Computed values

According to r²SCAN+D3(BJ), Zr$_2$SnS$_2$Se$_4$ [#156] (uniaxially strained by -2.4% along [11$\bar{2}$0]) has a lattice constant a of 3.746 angstrom, a c lattice constant of 18.34 angstrom, a D$_{calc}$ of 5.153 g cm⁻³, a mean distance to the closest neighbouring atom of 2.624 angstrom, a minimum first-shell distance around S of 2.552 angstrom and a longest center-to-vertex distance in the S coordination polyhedron of 2.617 angstrom.
At the HSE06 level, In$_2$Ti$_2$O$_7$ [#12] ((001) plane strained biaxially by -3%) shows a lattice constant a of 6.272 angstrom, a lattice parameter b of 8.800 angstrom, a c lattice constant of 5.352 angstrom, a D$_{calc}$ of 4.982 g cm⁻³, a mean distance to the closest neighbouring atom of 1.866 angstrom and a minimum first-shell distance around O of 1.771 angstrom.
According to r2SCAN, Hf$_2$TiCoV$_4$Ge$_4$ [#38] has a lattice constant a of 5.150 angstrom, a lattice parameter b of 5.152 angstrom, a c lattice constant of 14.05 angstrom, a D$_{calc}$ of 8.534 g cm⁻³, a mean distance to the closest neighbouring atom of 2.586 angstrom and a minimum first-shell distance around Hf of 2.644 angstrom.
At the r2SCAN level, MgCdPt2In2 [P-4m2] (remark: doubtful: the k-mesh, or the interpolation on it, may be too coarse) shows a lattice constant a of 4.504 angstrom and a c lattice constant of 6.324 angstrom.
At the r2SCAN level, AlB$_2$As$_3$ [#119] shows a lattice constant a of 3.561 angstrom, a c lattice constant of 15.66 angstrom, a D$_{calc}$ of 4.571 g cm⁻³, a mean distance to the closest neighbouring atom of 2.170 angstrom, a minimum first-shell distance around Al of 2.385 angstrom and a longest center-to-vertex distance in the Al coordination polyhedron of 2.385 angstrom.
According to r2SCAN, CdZn$_5$S$_4$Se$_2$ [#156] (external pressure of 2 GPa) has a lattice constant a of 3.887 angstrom, a c lattice constant of 19.21 angstrom, a D$_{calc}$ of 4.794 g cm⁻³, a mean distance to the closest neighbouring atom of 2.343 angstrom, a minimum first-shell distance around Se of 2.409 angstrom and a longest center-to-vertex distance in the Se coordination polyhedron of 2.607 angstrom.
According to r2SCAN, GaAl$_2$P$_2$As [#119] ((001) plane strained biaxially by +3%) has a lattice constant a of 4.029 angstrom, a c lattice constant of 16.13 angstrom, a D$_{calc}$ of 3.304 g cm⁻³, a mean distance to the closest neighbouring atom of 2.411 angstrom, a minimum first-shell distance around P of 2.400 angstrom and a longest center-to-vertex distance in the P coordination polyhedron of 2.409 angstrom.
According to r2SCAN, Cu$_3$PSe$_4$ (copper selenophosphate) [#215] has a lattice constant a of 5.473 angstrom, a D$_{calc}$ of 5.443 g cm⁻³ and a mean distance to the closest neighbouring atom of 2.347 angstrom.
According to HSE06, CsRbTe2 [Pmc21] (-1% biaxial strain in the (001) plane) has a lattice constant a of 4.941 angstrom, a lattice parameter b of 6.142 angstrom, a c lattice constant of 11.53 angstrom, a D$_{calc}$ of 4.495 g cm⁻³, a mean distance to the closest neighbouring atom of 3.272 angstrom and a minimum first-shell distance around Rb of 3.697 angstrom.
At the r2SCAN level, wurtzite InP [P63mc] (+1% uniaxial strain along [1-100]) shows a lattice constant a of 4.196 angstrom, a c lattice constant of 6.832 angstrom, a D$_{calc}$ of 4.681 g cm⁻³, a mean distance to the closest neighbouring atom of 2.558 angstrom, a minimum first-shell distance around P of 2.558 angstrom and a longest center-to-vertex distance in the P coordination polyhedron of 2.564 angstrom. Experiment gives InP (P63mc) a = 4.142, c = 6.801 Å (nanostructure, X-ray diffraction). Experiment gives unstrained InP (zincblende, F-43m) a density of 4810 kg/m³, or 4.81 g/cm³ (298 K).
At the r2SCAN level, B2NP [P-4m2] (-1.5% biaxial strain in the (110) plane) shows a lattice constant a of 2.892 angstrom, a c lattice constant of 8.041 angstrom, a D$_{calc}$ of 3.290 g cm⁻³, a mean distance to the closest neighbouring atom of 1.737 angstrom, a minimum first-shell distance around B of 1.662 angstrom and a longest center-to-vertex distance in the B coordination polyhedron of 1.874 angstrom.
According to r2SCAN, ScHf$_2$Rh$_3$ [#123] has a lattice constant a of 3.168 angstrom, a c lattice constant of 10.19 angstrom, a D$_{calc}$ of 11.54 g cm⁻³ and a mean distance to the closest neighbouring atom of 2.794 angstrom.